DFT results

Within HSE06 hybrid DFT, Nd2O2(O2) (C2/m) (remark: 4f levels left out) is found to have a calculated least direct gap of 5.42 eV.
In experiments on CdYCsSe3 (Cmcm), the optical gap is 2.54 eV (for light along the 11.1 Å axis, at an unstated temperature, by optical absorption, on a single crystal). Within HSE06 hybrid DFT, rhombohedral CdYCsSe3 (R3m) is found to have a calculated least direct gap of 2.60 eV.
Experimentally, ScCuS2 (P3m1) has a smallest direct gap of 2.3 eV (optical absorption). Within HSE06 hybrid DFT, trigonal ScCuS2 (P3m1) is found to have a calculated least direct gap of 2.69 eV.
Within HSE06 hybrid DFT, hexagonal Zn3YN3 (P63/mmc) is found to have a calculated least direct gap of 1.83 eV, a density of 6.28 g/cm³ and an energy above competing phases of 3 meV/atom.
Within r²SCANh, rhombohedral ZnPb2TeO6 (R3) is found to have a calculated least direct gap of 3.34 eV, a density of 9.07 g/cm³ and an energy above competing phases of 32 meV/atom.
Within HSE06 hybrid DFT, monoclinic SnHgCs2 (C2) is found to have a calculated least direct gap of 0.88 eV.
Within HSE06 hybrid DFT, monoclinic Mg4N2S (P2/m) is found to have a calculated least direct gap of 0.26 eV.
tetragonal PtNa2H4 (I4/mmm) was studied in r2SCAN meta-GGA, where its calculated least direct gap equals 2.58 eV.
trigonal Tb2O2S (P-3m1) was studied in HSE06 hybrid DFT (remark: 4f levels left out), where its calculated least direct gap equals 4.37 eV.
monoclinic TaLiS3 (C2/m) was studied in r2SCAN meta-GGA, where its calculated least direct gap equals 0.70 eV.
rhombohedral BiTlF6 (R-3) was studied in HSE06 hybrid DFT, where its calculated least direct gap equals 3.40 eV.
tetragonal BaO2 (I4/mmm) was studied in HSE06 hybrid DFT, where its calculated least direct gap equals 3.82 eV.
Within HSE06 hybrid DFT, triclinic AuTb3O6 (P-1) (remark: 4f levels left out) is found to have a calculated least direct gap of 3.69 eV.
Experimentally, AlLiSiO4 (α-eucryptite) has a density of 2.67 g/cm³. monoclinic AlLiSiO4 (Pc) was studied in HSE06 hybrid DFT, where its calculated least direct gap equals 6.99 eV, its density equals 2.58 g/cm³ and its energy above competing phases equals 44 meV/atom.
Ra2AcBiO6 (R3) was studied in r²SCANh, where its calculated least direct gap equals 3.58 eV, its density equals 8.66 g/cm³ and its energy above competing phases equals 110 meV/atom.
Within r²SCAN+U, orthorhombic Mn2Lu2O5 (Cmcm) is found to have a calculated least direct gap of 3.10 eV.